Calculated properties

According to DFT (r2SCAN), monoclinic Ti<sub>2</sub>SnO<sub>6</sub> (C2/c) has a net magnetization of 0.0 μB per atom.
At the DFT (r2SCAN) level, hexagonal Hf<sub>2</sub>SnB<sub>2</sub> (P6<sub>3</sub>/mmc) shows a net magnetization of 0.0 μB per atom.
According to r2SCAN+rVV10, Li4Sr3Ge2Sb2 (Immm) has a cell volume per atom of 24 Å^3/atom.
According to DFT (r2SCAN), tetragonal BaOsB (P4/nmm) has a theoretical energy gap of 0.0 eV.
According to DFT (r2SCAN), monoclinic Na<sub>2</sub>LiB<sub>3</sub>O<sub>6</sub> (C2/c) (remark: without LO-TO splitting) has a highest phonon wavenumber at q = 0 (without LO–TO splitting) of 1583 cm^-1.
At the DFT (r2SCAN) level, rhombohedral ordered Na<sub>0.5</sub>Li<sub>2.5</sub>Sn<sub>2</sub> (R3m) shows a cell volume per atom of 22 Å^3/atom. Measurements on it find a volume of 20.31 Å³/atom (diffraction).
At the r2SCAN, of the electrons alone, at long wavelengths level, Ag2CdI4 (I-42m) shows a linear birefringence of 0.006 and a refraction index of 2.122.
At the a model fitted to full electron-phonon transport (PBEsol, on bands fitted to HSE06's, with spin-orbit coupling) level, hexagonal LaHSe (P-6m2) (carriers: holes) shows a peak directionally averaged thermoelectric power factor for holes, predicted by a model fit to full matrix elements of 7.4 μW/(cm K²).
At the r2SCAN+rVV10 level, Zn2NCl (I-42d) shows an enthalpy of formation of -0.7 eV per atom.
According to DFT (r2SCAN), monoclinic RbLiSnO<sub>2</sub> (C2/m) has an ion-clamped dielectric constant of 3.64, a minimum optical vibrational frequency of 41 cm^-1, a highest phonon frequency at Γ with the non-analytical term correction of 706 cm^-1 and a vibrational frequency of lithium moving in phase with its own copies of 484 cm^-1.
At the DD-r2SCANH with spin-orbit coupling level, tetragonal CaAc<sub>2</sub>Te<sub>4</sub> (I-42d) shows a minimum direct energy gap less the fundamental gap with the dielectric-dependent hybrid DD-r²SCANH of 0.00 eV.
According to DFT (r2SCAN), monoclinic K<sub>2</sub>YScO<sub>4</sub> (P2/c) has a cell volume per atom of 15 Å^3/atom.